Simulation summary

| Crystal | Space group | Theory | Average volume per atom [Å^3/atom] | observed |
|---|---|---|---|---|
| TiTa₂C₂ | R-3m | r2SCAN meta-GGA | 12.4 | - |
| SbSe₂ | C2/m | r2SCAN+rVV10 | 27.4 | - |
| RbKSn₂O₃ | R-3m | HSE06 hybrid DFT | 22.8 | - |
| LiNb₃O₈ | P2₁/c | r2SCAN meta-GGA | 11.5 | volume = 11.39 Å³/atom (diffraction) |
| Mg2InSbTe2 | Cmc21 | HSE06 hybrid DFT | 34.4 | - |
| Ba₃ScNb₃O₁₂ | R-3m | HSE06 hybrid DFT | 14.0 | - |
| Sn2S3 | R-3m | r2SCAN+rVV10 | 23.1 | Sn2S3 (Pnma): volume = 23.28 Å³/atom (diffraction) |
| Zr₅Ti₄N₁₀ | Cmc2₁ | r2SCAN meta-GGA | 11.5 | - |
| CaMg₁₅O₁₆ | Pmmm | HSE06 hybrid DFT | 9.6 | - |
| Sr₃La₄Ge₁₃ | Cmcm | DFT (PBEsol) | 24.1 | - |
| Mg₃Pt₈Te₁₁ | P-3 | r2SCAN meta-GGA | 27.9 | - |
| CaTaN₂ | R-3m | r2SCAN meta-GGA | 12.0 | - |
| NiGa₄N₅ | P-4m2 | r2SCAN meta-GGA | 11.1 | - |
| K₇AsS₂ | P6₃/mmc | HSE06+D3 | 33.0 | - |
| Sc2Te2Se | Immm | r2SCAN meta-GGA | 28.1 | - |
| Y₂PtGe | Amm2 | r2SCAN meta-GGA | 22.7 | - |
| Sc₂HfGe₃ | Cmcm | r2SCAN meta-GGA | 18.7 | - |
| LaHg₂Ga₃ | Cmcm | r2SCAN meta-GGA | 21.8 | - |
| Ba₃Ir₂O₉ | R-3c | r2SCAN+rVV10 | 14.3 | - |
| SrCuGe | Pnma | r2SCAN meta-GGA | 23.8 | - |
| Pd6SiSb | Pmc21 | r2SCAN meta-GGA | 15.9 | - |
| BaMo₂O₅F₄ | P2₁ | r2SCAN+rVV10 | 13.8 | - |
| CoSnGe | F-43m | r2SCAN meta-GGA | 17.0 | - |
| Ca6Cu6BiSbP4 | Amm2 | r2SCANh | 20.7 | - |